First-principles data

La$_{5}$In$_{3}$Br (space group P6$_{3}$/mcm, hexagonal)
functional: r²SCAN+rVV10
cell volume per atom: 31.7 Å3/atom
experimental value: volume = 31.74 Å³/atom (293 K, diffraction)

CsCl-type ScMg
functional: r²SCAN
cell volume per atom: 23.2 Å3/atom